Simulation summary

monoclinic CsKTa2S6 (space group Cm) | the learned potential PET-MAD, at its own relaxed structure and not DFT's | MLIP-relaxed volume: 29.08 Å3/atom | MLFF-predicted E_form after MLFF relaxation: -1.337 eV per atom | ΔE_MLIP vs. competing phases (all phases MLIP-relaxed): 8 meV/atom
monoclinic Li2Co5O8 (space group C2/m) | r²SCAN+U | crystallographic density D_x: 5.45 g/cm3 | energy relative to competing phases: 88 meV/atom
KAg2Bi (space group Cmmm) | r2SCAN | magnetic moment per atom: 0.00 μB per atom
trigonal AgSbTeO6 (space group P312) | r2SCAN | ΔH_f: -1.08 eV per atom
cubic NiSi3P4 (space group P-43m) | PBE | V/N: 17.7 Å3/atom; vs measured: NiSi3P4 (I-42m): volume 17.22 Å³/atom (diffraction)
rhombohedral NiCr(BO3)2 (space group R-3) | r²SCAN+U | crystallographic density D_x: 4.38 g/cm3 | energy relative to competing phases: 32 meV/atom
tetragonal TlBCl4 (space group P-42_1c) | HSE06 | calculated band-gap energy: 5.80 eV
rhombohedral Rb2Sn2O3 (space group R-3m) | G0W0 with the Wannier-Mott model (from r²SCAN) (remark: with the Wannier-Mott model standing in for that equation) | calculated G0W0+BSE optical gap: 2.44 eV
monoclinic TaI3Br (space group C2/m) | r²SCAN+rVV10 | crystallographic density D_x: 6.15 g/cm3 | energy relative to competing phases: 43 meV/atom | atomisation energy per atom: 3.46 eV per atom
monoclinic SrCoF5 (space group C2/c) | r²SCAN+U | V/N: 15.8 Å3/atom
tetragonal SrFe2Se4 (space group I4/m) | r²SCAN+rVV10 | ΔH_f: -0.91 eV per atom
cubic radium telluride (space group Fm-3m) | PBE | magnetic moment per atom: 0.00 μB per atom